r2SCAN meta-GGA gives Ge₅SiN₈ (F4̄3m) an average volume per atom of 9.6 Å³ per atom.

r2SCAN meta-GGA gives carborundum (P6̄m2) an average volume per atom of 9.0 Å³ per atom. In the lab, SiC (24-layer polytype, R3m) shows a volume of 10.37 Å³/atom (diffraction).

DFT (PBEsol) predicts that MnAl₃N (P4/mmm) has an average volume per atom of 12.7 Å³ per atom.

r2SCAN meta-GGA gives K₄CrPtF₁₂ (R3̄m) (+1.5% (0001) biaxial strain) an average volume per atom of 15.6 Å³ per atom.

DFT (PBEsol) predicts that LaAl3C3 (P63/mmc) (-1.2% biaxial strain in the (0001) plane) has an average volume per atom of 13.1 Å³ per atom.

MACE-MPA-0 (machine-learned potential) predicts that Mg₂SnGeO₆ (R3) (at 4 gigapascals) has an average volume per atom of 10.6 Å³ per atom.

r²SCAN+rVV10 gives titanium disulphide (P3̄m1) (+3% (0001) biaxial strain) an average volume per atom of 20.1 Å³ per atom. In the lab, unstrained TiS2 (P-3m1) shows a volume of 18.96 Å³/atom (diffraction).

DFT-LDA gives CsCd₄As₃ (P4/mmm) an average volume per atom of 25.7 Å³ per atom. Measurements on it find a volume of 27.29 Å³/atom (200 K, diffraction).

PET-OMat-S (machine-learned potential) gives Ta5Nb5Ge6 (Cm) an average volume per atom of 16.9 Å³ per atom.

PBE+U gives FeRh₂O₄ (I4₁/amd) an average volume per atom of 11.7 Å³ per atom.

revPBE predicts that Zr₁₀CrSb₅ (I422) (uniaxial strain ε = -1% along [110]) has an average volume per atom of 22.2 Å³ per atom.

DFT-LDA gives ReMoO6 (P4212) an average volume per atom of 13.0 Å³ per atom.

DFT (PBEsol) gives rutile vanadium(IV) oxide an average volume per atom of 9.7 Å³ per atom. Measurements on it find a volume of 9.77 Å³/atom (diffraction).

DFT (PBEsol) gives antiperovskite ZnCNi₃ (+2% (001) biaxial strain) an average volume per atom of 10.6 Å³ per atom.

PET-OMat-S (machine-learned potential) predicts that Mo₃TlTe₃ (P6₃/m) has an average volume per atom of 27.0 Å³ per atom. Experimentally, it has a volume of 25.20 Å³/atom (diffraction).

rev-vdW-DF2 gives h-boron nitride an average volume per atom of 8.9 Å³ per atom. In experiments on BN (P63/mmc), the volume is 9.04 Å³/atom (diffraction).

EAM (force field) predicts that FePtNi₆ (Pmm2) has an average volume per atom of 11.1 Å³ per atom.

PBE+SOC gives orthorhombic barium metatitanate an average volume per atom of 13.3 Å³ per atom. As measured, BaTiO3 (Amm2) has a volume of 12.87 Å³/atom (diffraction).

CHGNet 0.3.0 (machine-learned potential) gives MoCrSi2 (P21) (+1.6% biaxial strain in the (100) plane) an average volume per atom of 13.6 Å³ per atom.

r²SCAN+rVV10 gives Rh (Fm-3m) an average volume per atom of 13.7 Å³ per atom. When Rh (Fm-3m) is measured, the volume is 13.75 Å³/atom (diffraction).

DFT-LDA gives TiSi₂O₆ (C222) an average volume per atom of 15.2 Å³ per atom.

DFT (PBE) gives TmNiSi (P2₁3) an average volume per atom of 17.7 Å³ per atom.

MACE-MPA-0 (machine-learned potential) gives BaSrZr2O6 (Pmm2) (-2.4% uniaxial strain along [001]) an average volume per atom of 14.9 Å³ per atom.

DFT (PBE) predicts that K2NiF4-type dibarium stannate has an average volume per atom of 17.0 Å³ per atom. In experiments on Ba2SnO4 (I4/mmm), the volume is 16.17 Å³/atom (diffraction).